Computed values

Compound	Symmetry	System	Functional	Result	experimental value
TiPt6Sn	P4/mmm, tetragonal	-	PBEsol	net moment 0.00 μB per atom	-
Ba6Bi3O2	I4/mmm, tetragonal	-	r2SCAN, from the optical spectrum	plasma energy of the free electrons 1.60 eV	-
LaMgPt	P-62m, hexagonal	(11-21) facet	r2SCAN	surface energy 0.97 J/m²	-
half-Heusler NaMgP	F-43m	-	TASK	computed excess of the least direct gap over the band gap in TASK 0.67 eV	-
HfW6O14	P3	temperature: 300, grain: 50	Boltzmann equation in PET-MAD, on a structure that the potential relaxed and DFT didn't	mean lattice thermal conductivity in grains of 50 nm at 300 K by the Boltzmann equation in a learned potential 3.70 W/(m K)	-
RuB	P-6m2	(11-21) surface	r2SCAN	surface energy 2.84 J/m²	-
ordered Hf0.5Ti0.5OS	P2_1, monoclinic	-	r2SCAN+rVV10	shear modulus 63 GPa; Young's modulus 168 GPa	-
MgNbB4	P6/mmm	spin-orbit: if heavy	isotropic Eliashberg theory in r2SCAN	superconducting temperature by isotropic Eliashberg theory in r2SCAN, with any correction for spin-orbit coupling 7.9 K	-
Cs2Sr2SbAsO6	P3	-	r2SCAN	computed band gap 3.59 eV	-
ordered Sr0.5Ca0.5NiH3	P4/mmm, tetragonal	-	r2SCAN	energy of formation -0.48 eV per atom	-
Li2CaSi	Fm-3m, cubic	-	r2SCAN	shear modulus 32 GPa; Young's modulus 78 GPa	-
Sn2Sb	I4_1/amd, tetragonal	(116) facet	r2SCAN+rVV10	work function 4.35 eV	-
CuGaOS	P2_1/c, monoclinic	-	the Bethe-Salpeter equation for an X-ray absorption spectrum (on r2SCAN's bands)	cross-section at the first peak of the O K edge by the Bethe-Salpeter equation 2.25 Mb	-
Cu9Al3Si	P-43m	-	r2SCAN	mean ε2 of the transitions between bands from 800 to 2500 nm 55.5; mean absorption of a small sphere in water from 700 to 1350 nm 3.1 μm² per μm³; mean absorption of a small sphere in water from 400 to 700 nm 13.3 μm² per μm³	-
LiSr2La3Al2Ta2O15	R-3c, rhombohedral	-	HSE06	computed least direct gap 5.53 eV	-
Ag2TiO3	P63cm	-	r2SCAN+U	shear modulus 33 GPa; Young's modulus 87 GPa	-
In2Sn3Bi2	Pnnm, orthorhombic	-	r2SCAN+rVV10	ratio of the second-greatest to the greatest of the three principal plasma energies 0.75; share of sunlight that a flat surface absorbs 17 %; transmittance of daylight through a film 10 nm thick 13 %; plasmonic quality −ε1/ε2 at 1550 nm 0.54; reflectance at 1550 nm 85 %; contrast of the reflectance between polarisations at 1550 nm 9 points	-
Zn2AuAlTe4	Pmn2_1, orthorhombic	-	r2SCAN+rVV10	density 6.21 g/cm³; energy above competing phases 36 meV/atom; cohesive energy 3.01 eV/atom	-
lithium barium hydride (LiBaH3)	Pm-3m, cubic	temperature: 900, bands: hse06, carriers: holes, doping: 19	phonons at Γ and the response to a field (r2SCAN)	static permittivity, as AMSET was given it 13.7; polar phonon's effective energy 116 meV	-
ordered Na2Ga0.5Al0.5TaO5	Cc, monoclinic	-	r2SCAN	bulk modulus 117 GPa	-
LaSiAsP2	Pna2_1, orthorhombic	-	r2SCAN	energy of formation -0.88 eV per atom	-
CsAl3Te5	P2_1/c, monoclinic	-	HSE06	computed least direct gap 2.78 eV	-
Hf4ZrAl3C7	P3m1, trigonal	-	the Boltzmann equation for a metal (on r2SCAN's electron-phonon coupling, with PBEsol's spin-orbit correction)	mean free path of electrons at 300 K in r2SCAN, with any correction for spin-orbit coupling 14.3 nm; phonon-limited resistivity at 300 K in r2SCAN, with any correction for spin-orbit coupling 32.99 μΩ cm; resistivity at 300 K of a square wire 8 nm wide in r2SCAN, with any correction for spin-orbit coupling 48.1 μΩ cm; Drude lifetime of the electrons at 300 K in r2SCAN, with any correction for spin-orbit coupling 18.1 fs; ratio of the highest to the lowest resistivity by direction 24.27; phonon-limited resistivity at 300 K along the best direction 22.44 μΩ cm	-
Sc5O6	C2/m, monoclinic	-	r2SCAN	contrast of the reflectance between polarisations at 633 nm 16 points; mean ε2 of the transitions between bands from 800 to 2500 nm 8.5; mean absorption of a small sphere in water from 700 to 1350 nm 8.2 μm² per μm³; mean absorption of a small sphere in water from 400 to 700 nm 62.5 μm² per μm³	-
ordered Mg0.5Cd0.25Zn0.25Se	I-42m, tetragonal	-	HSE06	computed band gap 2.72 eV	-
ordered Mg0.2Cd0.8Sb0.3As1.7	C2, monoclinic	-	r2SCAN+rVV10	volume 25.6 Å³ per atom	-
V4O9	Pnma, orthorhombic	-	r2SCAN	volume 11.6 Å³ per atom	volume 11.76 Å³/atom (diffraction)
Al2V4O13	C2/m, monoclinic	-	r2SCAN+U	shear modulus 75 GPa; Young's modulus 194 GPa	-
MgHf3B4C2	R-3m, rhombohedral	-	PBEsol	resistivity at 300 K 17.3 μΩ cm	-
chalcopyrite MgGeSb2	-	-	HSE06	computed band gap 0.93 eV	-
dysprosium(III) sulfide (Dy2S3)	Pnma, orthorhombic	-	r2SCAN	volume 21.5 Å³ per atom	volume 21.40 Å³/atom (diffraction)
MgCd7Te16	R-3	-	HSE06	computed band gap 1.13 eV	-